- CrMg3Pt12 in P4/mmm, tetragonal: PBEsol electronic density of states near the Fermi level (within about 0.4 eV) 0.823 states/eV per atom, electron spin polarization in an energy window around EF 16.32 %, largest local magnetic moment (spin contribution) 2.232 Bohr magnetons
- cubic spinel CuO4Rh2, neutral Rh vacancy defect, 28-atom cell, from the pure elements: PBEsol (remark: doubtful) formation energy 0.89 eV
- ordered LiIn0.5Al0.5Se2 in I-42m, tetragonal, neutral Li vacancy defect, 40-atom cell: r2SCAN mean outward NN displacement Δr around the defect -0.120 Å, max. displacement of host atoms 0.166 Å
- Co4FeGa3 in P4/mmm, tetragonal, neutral Co-on-Ga antisite defect (8-fold site), 32-atom cell: PBEsol (remark: doubtful) net spin magnetic moment per cell 25.14 Bohr magnetons
- ordered Hg0.25Zn0.75S in Pmn2_1, orthorhombic, In atom occupying a Zn lattice site (site 1 of 2), 1 in 12: PBEsol+D3(BJ)+U calculated widest band gap in the vicinity of the Fermi level 1.294 eV, calculated E_gap (HOMO-LUMO) 0.000 eV
- NaMnCl3 (sodium manganese trichloride) in R-3, rhombohedral, (10-11) facet, 16.2 Å film: HSE12s (remark: doubtful: the result may have an error that comes from the set-up or the analysis) largest local magnetic moment (spin contribution) 4.663 Bohr magnetons
- IrO4Ta in C2/m, monoclinic: DD-PBE0 calculated widest band gap in the vicinity of the Fermi level 2.532 eV, calculated E_gap (HOMO-LUMO) 2.532 eV
- TiMoCN in P63mc, neutral Mo-on-Ti antisite, 32-atom cell, from the pure elements: r2SCAN-L (remark: doubtful: it includes the strain energy of another functional's geometry) formation energy 0.96 eV
- Pd2AsTe in P-6m2, (11-20) surface, 7.9 Å film: HSEsol vacuum work function 4.99 eV
- PdRuZr2(110) in P4/mmm, tetragonal, 4.6 Å film: PBEsol vacuum work function 3.79 eV
- LaSiZn in P6_3/mmc, hexagonal, neutral Zn vacancy defect, 24-atom cell: LDA electronic density of states near the Fermi level (within about 0.4 eV) 0.638 states/eV per atom
- TaRuCu2 in I4/mmm: r2SCAN unit-cell edge length a 3.636 Å, lattice parameter c 8.183 Å, density 12.56 g/cm3, average nearest-neighbor distance ⟨dNN⟩ 2.571 Å, minimum interatomic distance 2.571 Å
- Al3NAsSb in Cm, neutral Al vacancy (site 1 of 6), 36-atom cell: vdW-DF2 electronic density of states near the Fermi level (within about 0.4 eV) 0.185 states/eV per atom
- O4WZr in I4_1/amd, tetragonal, neutral Ne at an interstitial site, 24-atom cell, from the pure elements: PBEsol formation energy 3.61 eV
- CaGa2Pt2, (100) surface slab, about 8 Å thick (on the ordered crystal's own axes), with Ba for the outermost Ca: HSE06 vacuum work function 3.32 eV
- Pd8Zn3P2 in Cmmm, (010) surface, 12.7 Å film: PBEsol vacuum work function 5.13 eV
- PdAu2Cu2Zn2 in C2/m: optB88-vdW (remark: doubtful: it includes the strain energy of another functional's geometry) ΔEf -0.17 eV/atom
- Ga2AlAsSb2 in Pm, Mg substituting for Ga (site 1 of 4), 1 in 8: PBEsol calculated E_gap (HOMO-LUMO) 0.000 eV
- Ti2NAs in R3m, (11-20) surface, 7.8 Å film: PBEsol electronic density of states near the Fermi level (within about 0.2 eV) 0.501 states/eV per atom
- Ga2MnRh3 in P-3m1, trigonal: PBEsol unit-cell edge length a 4.226 Å, lattice parameter c 5.188 Å, density 10.41 g/cm3, average nearest-neighbor distance ⟨dNN⟩ 2.565 Å, minimum interatomic distance 2.550 Å
- Ga4Y3Zn2 in C2/m, monoclinic, Hf atom occupying an Y lattice site (site 2 of 2), 1 in 9: r2SCAN unit-cell edge length a 10.48 Å, b-axis lattice constant 4.313 Å, lattice parameter c 8.303 Å, mean dopant–neighbour distance over the 12 closest atoms 2.987 Å, relative variation of the volume per atom -2.494 %
- NbAs (niobium arsenide) in I4_1md, tetragonal, Au atom occupying an As lattice site, 1 in 18: HSE06 calculated E_gap (HOMO-LUMO) 0.000 eV
- BPt2 in P6_3/mmc, hexagonal, In atom occupying a Pt lattice site, 1 in 16: HSE06 electronic density of states near the Fermi level (within about 0.4 eV) 0.315 states/eV per atom
- B3NP2 in Cmcm, orthorhombic: LDA (remark: doubtful: it includes the strain energy of another functional's geometry) mixing energy relative to BN and BP in the P63/mmc structure 132.3 meV/atom
- 2H-ScCuO2 in P63/mmc, Fe substituting for Sc, 1 in 8: r2SCAN calculated widest band gap in the vicinity of the Fermi level 0.987 eV, calculated E_gap (HOMO-LUMO) 0.987 eV; vs expt.: undoped ScCuO2 (3-layer polytype, R-3m): optical gap 3.88 eV (powder, UV-vis absorption spectra)
- Br6Mg2Mn in P-31m, trigonal: LDA (remark: doubtful: it includes the strain energy of another functional's geometry) ΔEf -1.48 eV/atom
- PtRh2 in Pnma, orthorhombic: r2SCAN+SOC electronic density of states near the Fermi level (within about 0.4 eV) 1.459 states/eV per atom
- NiMoO4 (nickel molybdate) in Cmcm, orthorhombic, (110) facet, 9.4 Å film: HISS ionization potential (IP) 6.87 eV
- CoFe4NiPd2 in P4/mmm, tetragonal, neutral Fe vacancy defect, 32-atom cell: HSE06 net spin magnetic moment per cell 60.33 Bohr magnetons, largest local magnetic moment (spin contribution) 3.448 Bohr magnetons
- Cd7S6Se in R3m, neutral H interstitial, 42-atom cell: r2SCAN calculated widest band gap in the vicinity of the Fermi level 1.279 eV, calculated E_gap (HOMO-LUMO) 0.000 eV
- NaH (sodium hydride) in Fm-3m, cubic, (001) facet, 9.6 Å film: LDA surface energy σ 0.29 J/m²
- NiAl2O4 in I41/amd, Cl substituting for O, 1 in 16: PBEsol electronic density of states near the Fermi level (within about 0.4 eV) 0.330 states/eV per atom, electron spin polarization in an energy window around EF -95.90 %, net spin magnetic moment per cell 7 Bohr magnetons, largest local magnetic moment (spin contribution) 1.484 Bohr magnetons